Computed values

copper bismuth telluride (Cu₃BiTe₄) in P-43m
functional: SOGGA
volume per atom: 27.5 Å3/atom

Sb₄SeTe₅ in Imm2, pressurized to 1.5 GPa
functional: r2SCAN-L
volume per atom: 30.3 Å3/atom

barium strontium silver phosphide (BaSrAgP) in F-43m
functional: hybrid DFT (HSE06)
volume per atom: 29.3 Å3/atom

WTiPt2 in Cmmm
functional: rSCAN
volume per atom: 15.2 Å3/atom

zirconium palladium cobalt silicide (ZrPd₂CoSi₄) in Pm
functional: MACE-MPA-0 (machine-learned potential)
remark: doubtful: it relaxed to a cell whose proportions differ from the given one's by over 8%
volume per atom: 14.8 Å3/atom

lead mercury tin telluride (Pb₂HgSnTe₄) in R3m
functional: PET-OMAD-S (machine-learned potential)
volume per atom: 31.1 Å3/atom

intermetallic FeSnPb in Ima2
functional: MACE-MPA-0 (machine-learned potential)
volume per atom: 20.9 Å3/atom

CO₂ (carbon dioxide) in P4₂/mnm, pressurized to 4 GPa
functional: DFT (LDA)
volume per atom: 10.4 Å3/atom
experiment: CO2 (Pa-3) at ambient pressure: volume 14.82 Å³/atom (150 K, diffraction)

CsTcF6 in R-3m, +3% biaxial strain in the (0001) plane
functional: DFT-PBEsol
remark: doubtful: two programs disagree under PBEsol
volume per atom: 18.8 Å3/atom

tungsten gallium carbide (W₂GaC) in R-3m
functional: hybrid DFT (HSE06)
volume per atom: 13.1 Å3/atom

intermetallic Pb₇Sn₂ in P-31m
functional: MACE-MPA-0 (machine-learned potential)
volume per atom: 30.7 Å3/atom

Al4Co in Cmmm
functional: PET-OMat-S (machine-learned potential)
volume per atom: 15.0 Å3/atom